Calculated properties

LDA run on HfZrTiN3 (P3m1), +2% uniaxial strain along [0001], other dimensions held finished: density of states within about 0.2 eV of the Fermi level = 0.343 states/eV per atom
GGA-PBEsol run on Ag2CrO4 (Cmcm) finished: volume = 13.4 Å³/atom [measured: Ag2CrO4 (Pnma): volume = 13.99 Å³/atom (diffraction)]
GGA-PBEsol run on ordered Sn₀.₂₅Si₀.₇₅O₂ (C2/m), at 6 GPa finished: hole mass (harmonic mean over directions) = 1.281 m_e
PET-OMat-S (machine-learned potential) run on FePt9 (P-6m2) finished: formation energy = -0.02 eV/atom
LDA run on gamma-cuprous iodide, -2.25% biaxial strain in the (111) plane, other dimensions held finished: calculated band gap = 1.18 eV [measured: unstrained CuI (zincblende, F-43m): band gap = 3.12 eV (4 K, exciton absorption series)]
revPBE run on wurtzite indium mononitride (P6₃mc) finished: volume = 16.4 Å³/atom [measured: volume = 15.39 Å³/atom (diffraction)]
PBE+D3(BJ) run on zirconium(IV) selenide (ZrSe₂) (Pca2₁) finished: lattice constant a = 6.690 Å, lattice constant b = 6.340 Å, lattice constant c = 6.384 Å, density = 6.112 g/cm³, mean distance to the nearest neighbour = 2.640 Å, shortest distance from Zr to another atom = 2.588 Å [measured: ZrSe2 (P-3m1): density = 5.47 g/cm³]
PET-OMAD-S (machine-learned potential) run on tetragonal tungsten silicide (I4/mmm), -2.4% uniaxial strain along [110] finished: volume = 13.2 Å³/atom [measured: unstrained WSi2 (I4/mmm): volume = 13.48 Å³/atom (diffraction)]